First-principles data

| formula | space group | system | method | calculated VBM–CBM gap [eV] | experiment |
|---|---|---|---|---|---|
| L21 ScPd2Al | - | (110) surface plane, 11.1 Å thick film | hybrid DFT (HSE06) | 0.0 | - |
| C2 Hf1 N2 Ti3 | No. 99 | (110) surface plane, 8.7 Å thick film | DFT (PBEsol) | 0.0 | - |
| MnPtSe3S | Pm | - | PBEsol+DMFT | 0.0 | - |
| CaZnSi | P63/mmc | (11-20) surface, 10.4 Å film | hybrid DFT (HSE06) | 0.6 | - |
| antifluorite dimagnesium carbide | - | - | GW (G₀W₀@r2SCAN) | 1.3 | - |
| vanadium(III) chloride | No. 162 | nanosheet, 1-layer-thick film | rVV10 | 0.0 | VCl3 (R-3): band gap = 2.08 eV (film, 1 layer, 4.3 K, scanning tunnelling spectroscopy) |
| Mo1 S6 Te4 W4 | No. 8 | nanosheet, 1-layer-thick film | DFT-LDA | 1.3 | - |
| ScAuAg | - | (100) film, about 9 Å thick, with Zn for the outermost Ag | HISS+SOC | 0.0 | - |
| Ag2 Au1 In4 | No. 2 | - | DFT-LDA | 0.0 | - |
| palladium sulfide | No. 131 | (101) surface plane, 15.1 Å thick film | hybrid DFT (HSE06) | 1.0 | bulk PdS (P42/m): band gap = 1.6 eV |
| Au1 Cu1 Pd1 Sn2 | - | thin film exposing the (11-20) face, around 9 Å in thickness, indices relative to the ordered structure's axes, outermost Sn exchanged for In | DFT (r2SCAN) | 0.0 | - |
| Mo1 Ni5 | No. 189 | (10-10) surface plane, 11.3 Å thick film | hybrid DFT (HSE06) | 0.0 | - |